Computed values

Within HISS, tetragonal Mo<sub>2</sub>Al<sub>3</sub> in I4/mmm (+1.2% (001) biaxial strain) is found to have a calculated band gap of 0.00 eV. Within r2SCAN+rVV10, monoclinic SnVS<sub>3</sub>Se in Pm is found to have a mean distance from the Sn site to its 6 nearest neighbours of 2.589 Å. hexagonal Ni<sub>3</sub>CuInBi in P-6m2 was studied in DFT-r2SCAN, where its formation energy equals 0.20 eV per atom. orthorhombic Ti<sub>4</sub>Mn<sub>3</sub>Ru in Pmmm was studied in MVS (remark: doubtful), where its net magnetic moment equals 0.35 μB per atom. CrCoTe in Cmcm (at 4 GPa) was studied in PBEsol+DMFT, where its largest lasting moment of a d shell in the paramagnet equals 0.272 μB, its largest instantaneous moment of a d shell equals 2.047 μB and its mass enhancement of the quasiparticles equals 1.388. Ta2NbW5 in Amm2 was studied in DFT-r2SCAN, where its density of states within about 0.4 eV of the Fermi level equals 0.525 states/eV per atom and its energy relative to the I4/mmm order equals 3.676 meV/atom. Within DFT-r2SCAN, Fe5Co2Pd in I-4m2 is found to have a density of states within about 0.2 eV of the Fermi level of 0.687 states/eV per atom, a spin polarisation near the Fermi level of -65.05 % and a largest spin moment on one atom of 2.934 μB. Mg8TiSi3Se16 in Pm was studied in GW (G0W0 from r2SCAN), where its calculated smallest direct gap equals 3.430 eV. tetragonal Ir<sub>3</sub>Co in I4/mmm (under uniaxial strain of +1% in the [001] direction) was studied in HSE12s, where its calculated band gap equals 0.00 eV. trigonal Ga<sub>2</sub>AsSb in P3m1 was studied in HISS, where its calculated smallest direct gap equals 0.315 eV. As measured, GaAs0.5Sb0.5 (alloy, F-43m) has a band gap of 0.81 eV. tetragonal Nb<sub>8</sub>Ag in I4/mmm was studied in SevenNet-0 (machine-learned potential) (remark: without LO-TO splitting), where its highest zone-center phonon frequency equals 159 cm⁻¹. monoclinic SnZrV<sub>2</sub>Se<sub>8</sub> in P2/m (under 1 GPa pressure) was studied in PBEsol+DMFT, where its largest lasting moment of a d shell in the paramagnet equals 1.100 μB, its largest instantaneous moment of a d shell equals 2.035 μB and its mass enhancement of the quasiparticles equals 1.945. Within DFT-PBEsol, Ti5FeZn4 in P4/mmm is found to have a bulk modulus of 134 GPa. Within PET-OMat-S (machine-learned potential), monoclinic CoPt<sub>2</sub>Ni<sub>8</sub> in C2/m (+1% (010) biaxial strain) is found to have an energy relative to the unstrained cell of 1.660 meV/atom and a mean in-plane stress, positive in tension of 2.200 GPa. orthorhombic aluminum titanate in Pnnm (under 5 GPa pressure) was studied in DFT-HSE06, where its calculated band gap equals 5.60 eV. Within DD-r2SCANH, orthorhombic Sn<sub>2</sub>SiGeO<sub>8</sub> in Pmma is found to have a calculated band gap of 4.69 eV. trigonal In<sub>3</sub>AlN<sub>3</sub>Sb in P3m1 was studied in r2SCAN+rVV10, where its lattice constant a equals 3.332 Å, its lattice constant c equals 14.97 Å, its density equals 6.175 g/cm³ and its mean distance to the nearest neighbour equals 2.141 Å. orthorhombic PbMgSn<sub>2</sub>Te<sub>4</sub> in Cmmm was studied in DFT-r2SCAN, where its formation energy equals -0.49 eV per atom. Within DFT-r2SCAN, TiCu2Ga5 in I4/mmm is found to have a volume of 14.3 Å³ per atom. Within DFT-HSE06, orthorhombic URe<sub>2</sub> is found to have a calculated band gap of 0.00 eV. Within r2SCAN+SOC, cubic Cr<sub>4</sub>N in Pm-3m is found to have a density of states within about 0.2 eV of the Fermi level of 1.225 states/eV per atom. Hf2Zr2CN3 in P3m1 (at 1.5 GPa) was studied in DFT-PBEsol, where its density of states within about 0.2 eV of the Fermi level equals 0.257 states/eV per atom. triclinic Be<sub>2</sub>Ge<sub>2</sub>PSbAs<sub>2</sub> in P1 (ordered P1 structure with 58% unlike-atom pairs) was studied in DFT-HSE06, where its calculated band gap equals 0.44 eV. Within MACE-MPA-0 (machine-learned potential), orthorhombic Cu<sub>2</sub>PbS<sub>2</sub>Te in Imm2 (remark: doubtful: it relaxed to a cell whose proportions differ from the given one's by over 8%) is found to have a formation energy of -0.19 eV per atom. rhombohedral ZrNb<sub>3</sub>O<sub>6</sub> in R-3 was studied in MACE-MPA-0 (machine-learned potential), where its elastic constant C44 equals 57.02 GPa, its Poisson's ratio (Hill average) equals 0.326, its longitudinal speed of sound in a polycrystal equals 5.975 km/s, its transverse speed of sound in a polycrystal equals 3.033 km/s and its elastic Debye temperature equals 414.8 K. Within DFT-PBEsol, hexagonal Zr<sub>3</sub>N in P6<sub>3</sub>22 is found to have a volume of 17.8 Å³ per atom. Within PET-OMat-S (machine-learned potential), LN-type zinc metastannate (+1.5% (11-20) biaxial strain) is found to have an energy relative to the unstrained cell of 4.231 meV/atom and a mean in-plane stress, positive in tension of 3.746 GPa. Within N12-SX, FeSi-type RuSi in P213 (+1.6% uniaxial strain along [110]) is found to have a calculated smallest direct gap of 0.915 eV. Experiment gives unstrained RuSi (P213) a band gap of 0.26 eV (electrical transport). 2H-CuAlO2 in P63/mmc (+1.6% uniaxial strain along [11-20]) was studied in DD-r2SCANH, where its calculated smallest direct gap equals 4.299 eV. Within DFT-HSE06, tetragonal Fe<sub>7</sub>Pb in I4/mmm is found to have a net magnetic moment of 2.53 μB per atom. Within DFT-r2SCAN, monoclinic gallium niobate in C2/m (under uniaxial strain of -0.75% in the [100] direction) is found to have a mean electron effective mass of 1.72 electron masses. monoclinic C<sub>8</sub>H<sub>8</sub>N<sub>2</sub>O<sub>2</sub> in C2/c was studied in rVV10, where its lowest optical phonon at the zone centre (negative if imaginary) equals 65.98 cm⁻¹.